First-principles data

| Crystal | Space group | System | Theory | Result | experiment |
|---|---|---|---|---|---|
| Hf4CN2 | Cmme | +0.8% biaxial strain in the (001) plane | DFT-PBEsol | cell parameter a 6.440 Å; cell length b 9.166 Å; cell length c 6.346 Å; mass density 13.37 g/cc; ⟨dNN⟩ 2.226 Å; minimum first-shell coordination distance d_min of C 2.259 Å | - |
| Li2MnFeO4 | I-4m2 | -2% uniaxial strain along [110] | DFT-PBE | cell parameter a 4.037 Å; cell length c 8.694 Å; mass density 4.423 g/cc; ⟨dNN⟩ 1.997 Å; minimum first-shell coordination distance d_min of Li 2.020 Å; maximum first-shell Li–neighbour separation r_max 2.246 Å | - |
| CuGaS2 (copper gallium sulfide) | P3m1 | -1% biaxial strain in the (0001) plane | DFT-PBEsol | cell parameter a 3.713 Å; cell length c 6.206 Å; mass density 4.425 g/cc; maximum first-shell S–neighbour separation r_max 2.388 Å; out-of-plane strain normal to (0001) 0.637 % | unstrained CuGaS2 (chalcopyrite, I-42d): density 4.35 g/cm³ |
| BaSrTi2O6 | P4/mmm | +1.6% uniaxial strain along [001] | DFT-PBE | cell parameter a 3.968 Å; cell length c 8.091 Å; mass density 5.431 g/cc; ⟨dNN⟩ 2.152 Å; minimum first-shell coordination distance d_min of Ti 1.976 Å; maximum first-shell Ti–neighbour separation r_max 2.069 Å | - |
| Li2MnF6 | P-3m1 | - | PBE+U | cell parameter a 8.649 Å; cell length c 4.479 Å | a = 8.42, c = 4.59 Å (diffraction) |
| SnGe3 | R3m | -1% uniaxial strain along [0001] | DFT-PBEsol | cell parameter a 4.182 Å; cell length c 20.29 Å; mass density 5.456 g/cc; ⟨dNN⟩ 2.504 Å; minimum first-shell coordination distance d_min of Sn 2.590 Å; maximum first-shell Sn–neighbour separation r_max 2.632 Å | - |
| ordered Na0.75Li0.25Cl0.75I0.25 | R3m | - | DFT-PBEsol | cell parameter a 4.020 Å; cell length c 39.65 Å; mass density 2.776 g/cc; ⟨dNN⟩ 2.804 Å; minimum first-shell coordination distance d_min of I 3.096 Å; maximum first-shell I–neighbour separation r_max 3.096 Å | - |
| SrTiSi2 | Pmc21 | - | DFT-PBEsol | cell parameter a 3.668 Å; cell length b 6.677 Å; cell length c 7.116 Å; mass density 3.652 g/cc; ⟨dNN⟩ 2.620 Å; minimum first-shell coordination distance d_min of Si 2.421 Å | - |
| TaPtS4 | P2/m | - | PBE+D3(BJ) | cell parameter a 5.484 Å; cell length b 3.499 Å; cell length c 5.977 Å; mass density 7.302 g/cc; ⟨dNN⟩ 2.428 Å; β angle of the conventional unit cell 90.50 degrees | - |
| ZrNbTi2O8 | C222 | +1.6% biaxial strain in the (010) plane | DFT-PBE | cell parameter a 5.639 Å; cell length b 9.812 Å; cell length c 5.637 Å; mass density 4.343 g/cc; ⟨dNN⟩ 2.014 Å; minimum first-shell coordination distance d_min of Zr 2.089 Å | - |
| ordered In0.5Al0.5P | R3m | +2.4% uniaxial strain along [11-20] | DFT-r2SCAN | cell parameter a 4.020 Å; cell length c 39.35 Å; mass density 3.628 g/cc; ⟨dNN⟩ 2.429 Å; minimum first-shell coordination distance d_min of Al 2.357 Å; maximum first-shell Al–neighbour separation r_max 2.455 Å | - |
| ZrO2 | Pca21 | -1.6% uniaxial strain along [001] | DFT-PBE | cell parameter a 5.341 Å; cell length b 5.123 Å; cell length c 5.048 Å; mass density 5.926 g/cc; ⟨dNN⟩ 2.076 Å; minimum first-shell coordination distance d_min of Zr 2.048 Å | ZrO2 (Pca21): a = 5.26, b = 5.068, c = 5.077 Å (diffraction, on the paper's own axes); unstrained ZrO2 (phase not stated): density 6.1 g/cm³ (structural zirconia ceramic) |
| BaSr2Nb3O9 | P4/mmm | -1.5% biaxial strain in the (001) plane | DFT-PBEsol | cell parameter a 3.979 Å; cell length c 12.23 Å; mass density 6.303 g/cc; ⟨dNN⟩ 2.163 Å; minimum first-shell coordination distance d_min of Sr 2.807 Å; maximum first-shell Sr–neighbour separation r_max 2.841 Å | - |
| ordered PdGe0.5Si0.5 | Pmn21 | -1% biaxial strain in the (010) plane | DFT-PBEsol | cell parameter a 3.399 Å; cell length b 5.797 Å; cell length c 6.110 Å; mass density 8.649 g/cc; ⟨dNN⟩ 2.469 Å; minimum first-shell coordination distance d_min of Si 2.426 Å | - |
| In2GaTe2Se | Immm | at 2 GPa | DFT-r2SCAN | cell parameter a 4.163 Å; cell length b 6.022 Å; cell length c 12.50 Å; mass density 6.714 g/cc; ⟨dNN⟩ 2.890 Å; minimum first-shell coordination distance d_min of Se 2.866 Å | - |
| Fe2Si5 | P4/mmm | +3% biaxial strain in the (001) plane | DFT-PBE | cell parameter a 2.764 Å; cell length c 25.40 Å; mass density 4.316 g/cc; ⟨dNN⟩ 2.364 Å; minimum first-shell coordination distance d_min of Fe 2.377 Å; maximum first-shell Fe–neighbour separation r_max 2.764 Å | - |
| LaAl2Ge2 | P-3m1 | - | DFT-PBE | cell parameter a 4.329 Å; cell length c 7.016 Å; mass density 4.931 g/cc; ⟨dNN⟩ 2.691 Å | a = 4.297, c = 7.013 Å (powder, X-ray diffraction) |
| ordered In0.5Ga0.5P | Cm | - | DFT-PBEsol | cell parameter a 13.26 Å; cell length b 3.990 Å; cell length c 11.34 Å; mass density 4.526 g/cc; ⟨dNN⟩ 2.399 Å; β angle of the conventional unit cell 115.3 degrees | - |
| RuCuAl | F-43m | - | DFT-PBEsol | cell parameter a 5.605 Å; mass density 7.226 g/cc; ⟨dNN⟩ 2.427 Å | - |
| ordered Mg0.5Zn0.5O | P-4m2 | - | DFT-PBEsol | cell parameter a 3.248 Å; cell length c 4.481 Å; mass density 4.274 g/cc; ⟨dNN⟩ 1.971 Å | - |
| layered Li2MnO3 | - | -1.5% biaxial strain in the (001) plane | DFT (LDA) | cell parameter a 4.760 Å; cell length b 8.231 Å; cell length c 4.926 Å; mass density 4.251 g/cc; ⟨dNN⟩ 1.907 Å; minimum first-shell coordination distance d_min of O 1.867 Å | Li2MnO3 (monoclinic layered, honeycomb ordered, C2/m): a = 4.928, b = 8.527, c = 5.022 Å (synchrotron powder diffraction, on the paper's own axes); unstrained Li2MnO3 (monoclinic C/2m, C2/m): density 3.868 g/cm³ (powder, pycnometry) |
| ordered K0.5Na0.5LiSe | P4mm | +1% biaxial strain in the (001) plane | DFT-PBE | cell parameter a 4.409 Å; mass density 2.811 g/cc; ⟨dNN⟩ 2.818 Å; minimum first-shell coordination distance d_min of Na 3.211 Å; maximum first-shell Na–neighbour separation r_max 3.874 Å | - |
| PtPdNi2Si4 | Pm | +0.75% uniaxial strain along [010] | DFT-PBE | cell parameter a 5.405 Å; cell length b 3.489 Å; cell length c 5.864 Å; mass density 7.978 g/cc; ⟨dNN⟩ 2.363 Å; minimum first-shell coordination distance d_min of Pd 2.357 Å | - |
| InGa3O6 | Cm | +3% biaxial strain in the (001) plane | DFT-PBE | cell parameter a 13.19 Å; cell length b 3.273 Å; cell length c 5.924 Å; mass density 5.608 g/cc; ⟨dNN⟩ 1.922 Å; minimum first-shell coordination distance d_min of Ga 1.844 Å | - |
| Ca2NbSnO6 | I4/m | - | DFT-r2SCAN | cell parameter a 5.610 Å; cell length c 8.086 Å; mass density 5.061 g/cc; ⟨dNN⟩ 2.112 Å; minimum first-shell coordination distance d_min of Nb 1.969 Å; maximum first-shell Nb–neighbour separation r_max 2.059 Å | - |
| NdCo2Cd10 | Cmcm | - | DFT-PBE | cell parameter a 9.755 Å; cell length b 11.53 Å; cell length c 9.646 Å | - |
| VTaO4 | Cmmm | +1.2% uniaxial strain along [001] | DFT-PBE | cell parameter a 6.592 Å; cell length b 6.713 Å; cell length c 3.072 Å; mass density 7.227 g/cc; ⟨dNN⟩ 2.004 Å; minimum first-shell coordination distance d_min of V 2.015 Å | - |
| Lu3Fe6Ni2Ga | P63/mmc | - | DFT-PBE | cell parameter a 4.986 Å; cell length c 16.43 Å | - |
| ordered Zr0.75Hf0.25O2 | Amm2 | -1.5% biaxial strain in the (001) plane | DFT-PBEsol | cell parameter a 3.526 Å; cell length b 7.050 Å; cell length c 10.40 Å; mass density 7.453 g/cc; ⟨dNN⟩ 2.056 Å; minimum first-shell coordination distance d_min of O 2.046 Å | - |
| Hf2ZrTiS8 | P-42m | at 10 GPa | DFT (LDA) | cell parameter a 5.934 Å; cell length c 5.977 Å; mass density 5.936 g/cc; ⟨dNN⟩ 2.388 Å; minimum first-shell coordination distance d_min of Zr 2.501 Å; maximum first-shell Zr–neighbour separation r_max 2.674 Å | - |
| ordered Sn0.25Ge0.25Si0.5O2 | Cmmm | -1.6% biaxial strain in the (001) plane | DFT-PBE | cell parameter a 6.119 Å; cell length b 6.268 Å; cell length c 5.856 Å; mass density 5.553 g/cc; ⟨dNN⟩ 1.831 Å; minimum first-shell coordination distance d_min of Sn 2.014 Å | - |
| LaNiLi | P-62m | -3.6% uniaxial strain along [0001] | DFT-PBE | cell parameter a 7.395 Å; cell length c 3.918 Å; mass density 5.491 g/cc; ⟨dNN⟩ 2.790 Å; minimum first-shell coordination distance d_min of La 2.971 Å; maximum first-shell La–neighbour separation r_max 3.319 Å | - |